Calculated properties

Compound; Space group; System; Theory; Average volume per atom [Å³/atom]; experiment
La₂Ru₂CPb₂; C2/m; at 1 gigapascals; DFT (PBEsol); 22.0; -
InCuC₄N₄; P-43m; -; r2SCAN meta-GGA; 22.0; -
bcc Sb; -; at 4 gigapascals; PBEsol+SOC; 24.7; Sb (R-3m) at ambient pressure: volume 30.20 Å³/atom (diffraction)
Co₂Zr₂HfSc₂; P1; -; PET-OMat-S (machine-learned potential); 19.5; -
Ni2CuAl4; R-3m; -; DFT (PBEsol); 14.7; -
Pd₃Ir; Pm-3m; -; r2SCAN+rVV10; 14.6; -
Ni₂PdTa₃; P4/mmm; -; HSE06 hybrid DFT; 14.7; -
Ta4NbMo5; P4/mmm; -; DFT (PBEsol); 16.3; -